DFT results

According to rVV10, B2ClBr5 [Pm] (P = 4 GPa) has a calculated direct band gap of 3.226 eV. At the RS-DDH level, ThOHBr [R-3m] shows a calculated direct band gap of 5.600 eV. According to PBE0, Zn2MgO3 [P-3m1] has a calculated direct band gap of 4.383 eV. Experimentally, Zn2MgO3 (alloy, P63mc) has a band gap of 3.99 eV (film, optical transmission). According to LDA, cuprite Cu2O (shear strain of +4.5% between the [110] and [001] directions) has a calculated direct band gap of 0.651 eV. Experimentally, unstrained Cu2O (cuprite, Pn-3m) has a band gap of 2.17 eV. At the evGW0@r2SCAN level, Mg3ZnS2Se2 [R3m] shows a calculated direct band gap of 4.036 eV. According to HSE06+D3(BJ), In3Ga3SeS2Te3 [P1] has a calculated direct band gap of 1.616 eV. According to HSE06, Ga2AlBP4 [Amm2] (-4.5% uniaxial strain parallel to [010]) has a calculated direct band gap of 1.503 eV. According to HSE06, SrAsH [R3m] has a calculated direct band gap of 2.447 eV. At the LDA level, Au2BrI [P-421m] (+0.5% uniaxial strain parallel to [110]) shows a calculated direct band gap of 1.379 eV. At the GW (G0W0 from r2SCAN) level, KN3 [R-3m] shows a calculated direct band gap of 7.545 eV. According to B3PW91, β-Ga2O3 [C2/m] (ε_biax = -1% in the (001) plane) has a calculated direct band gap of 4.567 eV. Experiment gives unstrained Ga2O3 (β, monoclinic, C2/m) a smallest direct gap of 4.76 eV. At the HSE06+D3(BJ) level, In3GaSe2S2 [R3m] shows a calculated direct band gap of 1.496 eV, a hole conductivity effective mass (directional harmonic mean) of 0.311 m_e, a modulus of rigidity (Hill average) of 20.52 GPa, a Young's modulus E in the Hill approximation of 51.52 GPa, an elastic constant C11 of 88.37 GPa and an elastic constant C12 of 27.44 GPa. According to DD-RSH-CAM, Ag4TeS7 [P1] ((001) in-plane biaxial strain of +3.6%, no out-of-plane cell relaxation) has a calculated direct band gap of 2.912 eV. According to PBEsol, rhombohedral perovskite LaAlO3 (uniaxial [11-20] strain of +2%, laterally clamped) has a calculated direct band gap of 3.732 eV. As measured, unstrained LaAlO3 (perovskite, R-3c) has a band gap of 5.6 eV. At the HISS level, Ag2SCl6 [C2/m] shows a calculated direct band gap of 3.373 eV. At the evGW0@r2SCAN level, Pb5S2Se3 [I4/mmm] ((001) in-plane biaxial strain of +3%, no out-of-plane cell relaxation) shows a calculated direct band gap of 0.827 eV. At the r2SCAN0 level, LaNbO4 [I41/a] shows a calculated direct band gap of 6.949 eV. Measurements on LaNbO4 (C2/c) find an optical gap of 4.35 eV (from a fit that allows for excitons, at an unstated temperature, by diffuse reflectance, on a powder). According to HSE06, CdZn4Te5 [I-4m2] has a calculated direct band gap of 2.023 eV. At the DD-PBE0 level, PbHgBr2I2 [C2/m] shows a calculated direct band gap of 2.626 eV. According to Hartree-Fock, CdZn2O3 [Imm2] has a calculated direct band gap of 10.00 eV. At the HSE06 level, In2Ga3As5 [I-4m2] shows a calculated direct band gap of 0.751 eV. Experiment gives Ga0.6In0.4As (alloy, F-43m) a band gap of 0.9 eV (polycrystal, direct, n-type, extrapolated to 0 K, optical absorption). According to RS-DDH, KLuSe2 [P-3m1] (ε_biax = +2% in the (10-10) plane) has a calculated direct band gap of 3.646 eV. According to GW (G0W0 from PBE), RbSnP [R3m] has a calculated direct band gap of 1.141 eV. According to HSE06+D3, SiBr4 [I-42m] (P = 4 GPa) has a calculated direct band gap of 5.306 eV.